tetragonal Ti₅MoCu₄ (space group P4/mmm); PBEsol; mean density of states in a window of roughly ±0.2 eV centred on EF: 1.069 states/eV per atom; spin polarization near EF: 2.01 %; highest spin moment of any atom: 0.610 μ_B
orthorhombic W₂Ru (space group Cmcm); MS-B86bl; mean density of states in a window of roughly ±0.2 eV centred on EF: 0.802 states/eV per atom
trigonal Cu₂HfP₂ (space group P3̄m1), biaxially strained by -0.5% in the (0001) plane; r²SCAN; mean density of states in a window of roughly ±0.2 eV centred on EF: 0.110 states/eV per atom; strain energy per atom: 0.708 meV atom⁻¹; average in-plane stress (tensile positive): -1.440 GPa
hexagonal Pd₂Cu₃In₃ (space group P6̄2m); HSE06; mean density of states in a window of roughly ±0.2 eV centred on EF: 0.171 states/eV per atom
cubic TiFeRhGe (space group F4̄3m), with the lattice vectors of MnFeRhGe; PBEsol; mean density of states in a window of roughly ±0.2 eV centred on EF: 0.556 states/eV per atom; avg. Fermi velocity vF: 2.026 10⁵ m/s; spin polarization near EF: 94.77 %; c11: 275.5 GPa; c12: 278.6 GPa; c44: 110.3 GPa
PtTe (space group P63/mmc), on the lattice of MgTe; PBEsol; mean density of states in a window of roughly ±0.2 eV centred on EF: 0.697 states/eV per atom; avg. Fermi velocity vF: 5.014 10⁵ m/s
orthorhombic Ta₂TiMoSi₄ (space group Pmm2), +0.5% [010] uniaxial strain; LDA; mean density of states in a window of roughly ±0.2 eV centred on EF: 0.428 states/eV per atom; strain energy per atom: 0.318 meV atom⁻¹; σ_uniaxial (tensile > 0): 1.119 GPa
Ba2NiPtRu2Ge4 (space group P-4m2), +2.25% biaxial strain in the (001) plane, other dimensions held; TM; mean density of states in a window of roughly ±0.2 eV centred on EF: 0.411 states/eV per atom
rhombohedral CrP₂Se₆ (space group R3); TM; mean density of states in a window of roughly ±0.2 eV centred on EF: 0.490 states/eV per atom; highest spin moment of any atom: 2.697 μ_B
tetragonal ordered LaP₀.₂Sb₀.₈ (space group I4/mmm), biaxially strained by +3.6% in the (001) plane; rSCAN; mean density of states in a window of roughly ±0.2 eV centred on EF: 0.065 states/eV per atom
trigonal Hf₃CoNi₂Si₃ (space group P3m1); r²SCAN (remark: doubtful); mean density of states in a window of roughly ±0.2 eV centred on EF: 0.520 states/eV per atom
orthorhombic Pt₅Ag₃ (space group Amm2), biaxially strained by +1% in the (001) plane; rev-vdW-DF2; mean density of states in a window of roughly ±0.2 eV centred on EF: 0.823 states/eV per atom
tetragonal WGeO₄ (space group P4/mmm); PBEsol; mean density of states in a window of roughly ±0.2 eV centred on EF: 0.540 states/eV per atom
TiMoAs2 (space group Pmc21); HSE06; mean density of states in a window of roughly ±0.2 eV centred on EF: 0.276 states/eV per atom
In3AlN2As2 (space group Pm), on the lattice of Ga3AlN2As2; TASK; mean density of states in a window of roughly ±0.2 eV centred on EF: 0.102 states/eV per atom
Ba4O3 (space group R-3m), at 4 GPa; PBEsol; mean density of states in a window of roughly ±0.2 eV centred on EF: 0.351 states/eV per atom
rutile WO2 (space group P42/mnm); HSE06; mean density of states in a window of roughly ±0.2 eV centred on EF: 0.149 states/eV per atom
rock-salt ScN (space group Fm-3m), -0.75% biaxial strain in the (110) plane; PBEsol; mean density of states in a window of roughly ±0.2 eV centred on EF: 0.031 states/eV per atom; strain energy per atom: 1.951 meV atom⁻¹; average in-plane stress (tensile positive): -3.781 GPa
Zr2B3 (space group Cmcm), -1% uniaxial strain along [001]; vdW-DF2; mean density of states in a window of roughly ±0.2 eV centred on EF: 0.379 states/eV per atom
BaAu3Ge (space group I4mm); MS-B86bl; mean density of states in a window of roughly ±0.2 eV centred on EF: 0.416 states/eV per atom
tetragonal LuNb₂Al₄ (space group I4/mmm); HSE06; mean density of states in a window of roughly ±0.2 eV centred on EF: 0.336 states/eV per atom
tetragonal SrFeSn₂Ge (space group I4mm); optB88-vdW; mean density of states in a window of roughly ±0.2 eV centred on EF: 0.788 states/eV per atom; spin polarization near EF: -41.55 %; highest spin moment of any atom: 1.355 μ_B
rhombohedral Pd₆In (space group R3̄); r2SCAN+D3(BJ); mean density of states in a window of roughly ±0.2 eV centred on EF: 0.831 states/eV per atom
orthorhombic iron monoboride (FeB) (space group Pnma), in the ferromagnetic phase; PBEsol; mean density of states in a window of roughly ±0.2 eV centred on EF: 0.801 states/eV per atom; spin polarization near EF: -77.62 %; highest spin moment of any atom: 1.161 μ_B [experimental value: FeB (Pnma): ordered moment = 1.1 μB (for Fe, 4 K, magnetisation)]
Nb2Ag (space group Fmmm); r2SCAN+rVV10; mean density of states in a window of roughly ±0.2 eV centred on EF: 0.663 states/eV per atom; avg. Fermi velocity vF: 4.623 10⁵ m/s
Co3PtNi2 (space group P3m1); HISS; mean density of states in a window of roughly ±0.2 eV centred on EF: 0.261 states/eV per atom; spin polarization near EF: -19.05 %; highest spin moment of any atom: 2.098 μ_B
orthorhombic FePd₆Ni₂ (space group Fmmm); PBEsol; mean density of states in a window of roughly ±0.2 eV centred on EF: 0.895 states/eV per atom; spin polarization near EF: -54.09 %; highest spin moment of any atom: 3.149 μ_B
cubic BaFeO₃ (space group Pm3̄m); r²SCAN; mean density of states in a window of roughly ±0.2 eV centred on EF: 0.131 states/eV per atom; spin polarization near EF: 70.94 %; highest spin moment of any atom: 3.455 μ_B
orthorhombic ZnInPO (space group Pmc2₁), -0.75% [100] uniaxial strain; v2-sregTM; mean density of states in a window of roughly ±0.2 eV centred on EF: 0.061 states/eV per atom
cubic EuPt₄Ag (space group F4̄3m); r²SCAN (remark: not the ground state; doubtful); mean density of states in a window of roughly ±0.2 eV centred on EF: 1.586 states/eV per atom
Fe5Si (space group P-3m1), +0.5% biaxial strain in the (0001) plane; r2SCAN+rVV10; mean density of states in a window of roughly ±0.2 eV centred on EF: 0.639 states/eV per atom; spin polarization near EF: -44.98 %; highest spin moment of any atom: 2.666 μ_B
tetragonal FeIr₂Al₄ (space group I4/mmm); vdW-DF; mean density of states in a window of roughly ±0.2 eV centred on EF: 0.284 states/eV per atom